First-principles data

AlInGa2O6 (Cm) by HSE06@PBE => calculated band gap 3.27 eV
ordered Cd0.5Hg0.5Te(100) (Pmn2_1), film 9.2 angstroms in thickness by PBEsol+D3 => calculated band gap 1.53 eV
cotunnite-type calcium fluoride by HSEsol => calculated band gap 9.89 eV [expt.: CaF2 (Fm-3m): optical gap = 11.11 eV (single crystal, synchrotron normal-incidence reflectance)]
Al5GaP6 (P31m) by DFT-PBE => calculated band gap 1.70 eV
Sc2CSe(11-20) (R3m), film 11.4 angstroms in thickness by DFT-r2SCAN => calculated band gap 1.33 eV
BiAs2Sb3Se4Te5, 2D form by DFT (LDA) => calculated band gap 0.41 eV
ordered In0.5Ga0.5S0.5Se0.5 (R3m), 2D form, 3-layer-thick film by DFT-HSE06 => calculated band gap 1.76 eV
CdGeBr6 (R3), 2D form, 1L by r²SCAN+D3(BJ) => calculated band gap 1.91 eV
Ba2HfZrS6 (P21/c) by WC => calculated band gap 1.05 eV
Na6Li2HfO6 (P1) by DFT-PBEsol => calculated band gap 2.92 eV
ordered MgS0.25Se0.75(11-20) (R3m), film 10.3 angstroms in thickness by SCAN => calculated band gap 3.48 eV
Cd3TeSe2 (Cm) by DFT-PBEsol => calculated band gap 0.24 eV
Ruddlesden-Popper barium orthoplumbate(001), film 13.4 angstroms in thickness by HSE06@PBE => calculated band gap 2.62 eV [expt.: bulk Ba2PbO4 (tetragonal, I4/mmm): band gap = 1.7 eV (powder)]
GaB3N3As (Cm), sheet, 1 layer by HSE06@PBE => calculated band gap 1.36 eV
ordered Hf0.5Zr0.5I4 (P2) by DFT-r2SCAN => calculated band gap 2.06 eV
CaHfO2F2 (R3m), (11-20) surface, 7.4 Å film by DFT-PBEsol => calculated band gap 4.41 eV